Computed values

At the mBEEF level, a thin (11-20)-oriented layer of PdSe (around 11 Å in thickness) shows a density of states within about 0.2 eV of the Fermi level of 0.433 states/eV per atom.

According to SOGGA, MnB in Cmcm has a magnetic moment of 0.88 μB per atom. As measured, it has a saturation moment per atom of 0.77 μB (10 K, vibrating-sample magnetometry).

At the HSE06 level, VCoSi in P6<sub>3</sub>mc (remark: doubtful: it includes the strain energy of another functional's geometry) shows a formation energy of -0.38 eV per atom.

According to r²SCAN, a neutral Sr vacancy in SrRuAgP in P4/nmm (32 atoms/cell) has a mean outward shift of the defect site's first shell of neighbours of 0.006 Å and a largest shift of a host atom of 0.036 Å.

At the r²SCAN level, an In substitutional on Pd in LaCoPdP<sub>2</sub> in Cmme (1 out of 6) shows a lattice constant a of 5.890 Å, a lattice constant b of 5.895 Å, a lattice constant c of 9.523 Å, a mean distance from the doped site to its 4 nearest neighbours of 2.655 Å and a change in volume per atom of 1.671 %.

According to WC, the (110) surface of LaPtAs in I41md (7.4 Å film) (remark: doubtful: it includes the strain energy of another functional's geometry) has a surface energy of 1.18 J/m².

At the v2-sregTM level, TiNbV4 in F-43m shows a density of states within about 0.4 eV of the Fermi level of 1.692 states/eV per atom.

At the HISS level, As substituting for Sn in Ti5Sn3 in P63/mcm (8.33% As) shows a density of states within about 0.4 eV of the Fermi level of 0.458 states/eV per atom.

At the HSE06 level, In<sub>2</sub>Ti<sub>2</sub>O<sub>7</sub>(1 1 0) surface in C2/m (15.6 Å thick) shows a computed band gap of 4.53 eV.

At the PBEsol level, Hf<sub>3</sub>Mn<sub>2</sub>Ag(1 1 0) surface in P4/mmm (8.8 Å thick) shows a density of states within about 0.2 eV of the Fermi level of 1.054 states/eV per atom, a spin polarisation near the Fermi level of -39.23 % and a largest spin moment on one atom of 1.655 μB.

According to HISS+SOC, CsLiCu<sub>2</sub>Br<sub>4</sub>(0 0 1) surface in I222 (13.5 Å thick) has an ionization energy of 6.90 eV.

According to HSE06, neutral interstitial C in Zr<sub>3</sub>AlC in Cmcm (30-site supercell, all Δμ = 0 relative to the elemental phases) (remark: doubtful: it includes the strain energy of another functional's geometry) has a formation energy of -0.21 eV.

At the r²SCAN level, the (110) surface of AgBSe2 in I-42d (10.0 Å film) shows an ionization energy of 5.63 eV.

According to r²SCAN, Fe<sub>5</sub>Al<sub>4</sub>Si in P4/mmm (remark: doubtful: it relaxed to a cell whose proportions differ from the given one's by over 8%) has a lowest optical phonon at the zone centre (negative if imaginary) of 96.22 cm⁻¹.

According to PET-OMat-S (machine-learned potential), a neutral Nb vacancy (site 4 of 5) in Nb<sub>11</sub>W in Immm (36-atom supercell, Nb-rich conditions) has a formation energy of 2.69 eV.

According to HSE06, CdCu<sub>5</sub>As<sub>2</sub>S<sub>6</sub>Se<sub>2</sub> in Pm (well-separated dopants) has a density of states within about 0.4 eV of the Fermi level of 0.188 states/eV per atom.

At the HSE06 level, a thin (010)-oriented layer of AuAsTe (slab thickness of about 8 Å, indexed in the ordered cell, As atoms nearest the surface replaced with Bi) shows a computed band gap of 0.00 eV.

At the r²SCAN level, B2 ZrCo(1 1 0) surface in Pm-3m (11.1 Å thick) (remark: not the ground state) shows a surface energy of 1.99 J/m².

At the r²SCAN level, the (101) surface of RhAuIn4 in P4/mmm (3.7 Å film) shows a density of states within about 0.2 eV of the Fermi level of 0.605 states/eV per atom.

According to HSE06, the (100) surface of Ni7Al in I4/mmm (5.2 Å film) has a computed band gap of 0.00 eV.

At the HSEsol level, a neutral Mg-on-In antisite defect (next to 4 In and 8 Mg) in Mg<sub>4</sub>In<sub>3</sub>Ga<sub>2</sub> in C2/m (36 atoms/cell) shows a density of states within about 0.4 eV of the Fermi level of 0.331 states/eV per atom.

At the HSE06 level, a neutral Mo-on-W antisite defect in WMo<sub>3</sub>C<sub>4</sub> in Pmn2<sub>1</sub> (32 atoms/cell) shows a density of states within about 0.4 eV of the Fermi level of 0.154 states/eV per atom.

According to MACE-MPA-0 (machine-learned potential), an O substitutional on N (site 1 of 3) in HfZrCN in P3m1 (1 out of 9) has a substitution energy of -1.58 eV.

At the HSE06 level, In substituting for Zn (site 2 of 4) in Hg3Zn4Te7 in P1 (1 in 8) (remark: doubtful: it includes the strain energy of another functional's geometry) shows a substitution energy of 1.16 eV.

According to PET-OMat-S (machine-learned potential), Sc3HfZr2Ru3Ir3 in Imm2 has a shear modulus (Hill average) of 80.57 GPa, a Young's modulus (Hill average) of 209.2 GPa, a highest zone-centre vibration of the computed cell of 283.0 cm⁻¹, an energy of mixing from ScZrRuIr and ScHfRuIr in the F-43m structure of 0.580 meV/atom, a Poisson's ratio (Hill average) of 0.298 and a longitudinal speed of sound in a polycrystal of 5.021 km/s.

At the BEEF-vdW level, a Si substitutional on Al in TiTa<sub>2</sub>AlC<sub>2</sub> in P6<sub>3</sub>/mmc (1 out of 8) (remark: doubtful: it includes the strain energy of another functional's geometry) shows a substitution energy of 0.23 eV.

According to r²SCAN, HfTi<sub>2</sub>C<sub>2</sub> in R-3m has a volume of 13.1 Å³ per atom.

According to LAK, the (110) surface of LiCaCoH6 in F-43m (4.7 Å film) has an electron affinity of 2.02 eV.

According to PBEsol, AlB<sub>3</sub>N<sub>4</sub>(11-20) surface in R3m (5.4 Å thick) has a computed band gap of 3.03 eV.

According to r²SCAN, SrPtZn in P6<sub>3</sub>/mmc (remark: doubtful) has a density of states within about 0.4 eV of the Fermi level of 0.336 states/eV per atom.

According to PBEsol, YScCu(1 1 0) surface in I4mm (14.1 Å thick) has a density of states within about 0.2 eV of the Fermi level of 1.338 states/eV per atom.

At the optB88-vdW level, a Lu substitutional on Pd in PdCoO<sub>2</sub> delafossite (1 out of 7) shows a density of states within about 0.4 eV of the Fermi level of 0.256 states/eV per atom.